Calculated properties

Task: estimate the HSE06@PBE result for a (001)-oriented surface of rock-salt ZnO (space group Fm-3m, #225) (10.8 Å film).
Answer: calculated E_g^dir 3.470 eV
Measurements on bulk ZnO (P63mc) find a band gap of 3.4 eV.

Task: estimate the HSEsol result for a (111)-oriented surface of cubic SrF2 (16.6 Å film).
Answer: calculated E_g^dir 8.412 eV

Task: estimate the SCAN result for layered hexagonal AlN (space group P6_3/mmc, #194).
Answer: calculated E_g^dir 3.796 eV
As measured, AlN (F-43m) has a smallest direct gap of 5.93 eV (film, spectroscopic ellipsometry).

Q: What does LDA give for a (001)-oriented surface of diamond-cubic Ge (space group Fd-3m, #227) (13.0 Å film, hydrogen-capped)?
A: The calculated E_g^dir is 0.461 eV.

Q: What does HSE06@PBE give for a (11-20)-oriented surface of Mg3SSeTe (space group P3m1, #156) (10.6 Å film)?
A: The calculated E_g^dir is 2.942 eV.

Q: What does GGA-PBE give for the (100) surface of In2Al2S5O (space group C2) (13.6 Å film)?
A: The calculated E_g^dir is 0.969 eV.

Task: estimate the AM05 result for a (001)-oriented surface of alpha-PbF2 (11.7 Å film).
Answer: calculated E_g^dir 4.610 eV
When bulk PbF2 (cubic, Fm-3m) is measured, the band gap is 5.0 eV.

Task: estimate the HSE06@PBE result for SnGeSe2 (space group P2_1/m, #11).
Answer: calculated E_g^dir 1.252 eV

Task: estimate the HSE06@PBE result for HfZrS3Se (space group Cm, #8).
Answer: calculated E_g^dir 1.492 eV

Task: estimate the PBE+D3 result for a (11-20)-oriented surface of GeSiCSn (space group P3m1, #156) (7.4 Å film).
Answer: calculated E_g^dir 0.306 eV

Task: estimate the HSE result for a sheet of BN (space group P-6m2) (3 layers).
Answer: calculated E_g^dir 5.926 eV
When BN (hexagonal (h-BN), P63/mmc) is measured, the smallest direct gap is 6.4 eV (film, 300 K, photocurrent spectroscopy).

Task: estimate the HSE result for anatase (TiO2).
Answer: calculated E_g^dir 4.008 eV
In the lab, it shows a smallest direct gap of 3.5 eV (anatase).

Task: estimate the PBE+rVV10L result for an atomically thin sheet of Hf2Se3S (space group Cm, #8) (3 layers).
Answer: calculated E_g^dir 0.464 eV
Experimentally, bulk Hf2Se3S (alloy, P-3m1) has a band gap of 1.35 eV (300 K, optical absorption edge).

Q: What does rSCAN give for Hg2ZnTe3 (space group Imm2) (remark: doubtful: the gap is so narrow that the bands may be crossed or inverted)?
A: The calculated E_g^dir is 0.102 eV.

Task: estimate the GGA-PBEsol result for a (100)-oriented surface of LaLuO3 (space group P2_1/m, #11) (11.9 Å film).
Answer: calculated E_g^dir 3.350 eV
In experiments on bulk LaLuO3 (perovskite, Pnma), the optical gap is 5.6 eV.

Q: What does GGA-PBE give for a (11-20)-oriented surface of Al2B3As5 (space group R3m, #160) (7.2 Å film)?
A: The calculated E_g^dir is 0.870 eV.

Q: What does LAK give for Al5P2As2Sb (space group Imm2, #44)?
A: The calculated E_g^dir is 1.648 eV.

Task: estimate the HSE06@PBE result for a (11-20)-oriented surface of CsRbF2 (space group R-3m, #166) (6.3 Å film).
Answer: calculated E_g^dir 5.809 eV

Task: estimate the GGA-PBE result for a (110)-oriented surface of chalcopyrite MgSiP2 (8.1 Å film).
Answer: calculated E_g^dir 1.103 eV
When bulk MgSiP2 (I-42d) is measured, the band gap is 2.2 eV.

Q: What does vdW-DF-cx give for a (010)-oriented surface of Sc4AlGaN6 (space group C2/m, #12) (13.8 Å film)?
A: The calculated E_g^dir is 0.648 eV.

Task: estimate the PBE0@PBE result for the (010) surface of In2GaAlAs3P (space group Cm) (4.1 Å film).
Answer: calculated E_g^dir 3.230 eV

Task: estimate the HSE06@PBE result for the (110) surface of monoclinic GaAlO3 (space group C2/m) (8.7 Å film).
Answer: calculated E_g^dir 4.408 eV
Experiment gives GaAlO3 (alloy, R-3c) a band gap of 6.45 eV (film, XPS energy-loss onset).

Task: estimate the GLLB-SC result for an atomically thin sheet of PbBrI (space group P3m1, #156) (2 layers).
Answer: calculated E_g^dir 4.464 eV

Q: What does GGA-PBE give for a (010) film of Ga2AlNP2 (about 7 Å thick (on the ordered crystal's own axes), with Sb for the outermost P)?
A: The calculated E_g^dir is 1.492 eV.

Q: What does GGA-PBEsol give for a (0001)-oriented surface of InGaO3 (space group R-3, #148) (14.1 Å film)?
A: The calculated E_g^dir is 1.704 eV.
Experiment gives bulk InGaO3 (β-Ga2O3 type, C2/m) a band gap of 3.3 eV (approximate).

Q: What does SCAN give for the (001) surface of ZnAs (space group Pbca) (11.5 Å film)?
A: The calculated E_g^dir is 0.994 eV.

Q: What does HSE give for a film with its surfaces parallel to the (010) planes of YScInN3 (about 7 Å thick (on the ordered crystal's own axes), with Ga for the outermost Y)?
A: The calculated E_g^dir is 1.293 eV.

Task: estimate the PBE0@PBE result for antifluorite K2PtCl6 (space group Fm-3m).
Answer: calculated E_g^dir 3.877 eV

Task: estimate the HSE06@PBE result for Al2PAs (space group R3m, #160).
Answer: calculated E_g^dir 2.877 eV

Q: What does GGA-PBEsol give for a (010)-oriented surface of InGa3AsPSb2 (space group Cm, #8) (6.3 Å film) (remark: doubtful: the gap is so narrow that the bands may be crossed or inverted)?
A: The calculated E_g^dir is 0.430 eV.

Q: What does HSE give for the (110) surface of 3C-SiC (space group F-43m) (9.3 Å film, hydrogen-capped)?
A: The calculated E_g^dir is 2.986 eV.
Experimentally, bulk SiC (3C, F-43m) has a smallest direct gap of 5.8 eV (X5v-X1c critical point transition, assigned with band calculation, reflectivity).

Q: What does HSE06@PBE give for HfZrS4 (space group P2_1/m, #11)?
A: The calculated E_g^dir is 1.822 eV.